Computed values

crystal, symmetry, measured, functional, remark, result
Ag6S2Se, I4/mmm, -, DFT (LDA), -, volume 18.8 Å³ per atom
Ti3S, "R-3c, no. 167", -, PBEsol+U, -, density of states within about 0.2 eV of the Fermi level 0.932 states/eV per atom
Fe3Se4, "Fd-3m, no. 227", "Fe3Se4 (C2/m): saturation moment per atom 0.1286 μB (powder, experimental value quoted from Lambert-Andron 1969)", DFT-PBEsol, not the ground state, net magnetic moment 0.53 μB per atom
Ag2ZnGeSe3S, "Cm, no. 8", -, DFT-PBEsol, -, highest zone-centre vibration of the computed cell 334.4 cm⁻¹; energy of mixing from Ag2ZnGeS4 and Ag2ZnGeSe4 in the I-42m structure 1.978 meV/atom